C24H20BNa (I-42m): calculated and measured properties

Volume: measured: 10.65 Å³/atom (295 K, diffraction) | calculated: r2SCAN+rVV10 9.95 Å³/atom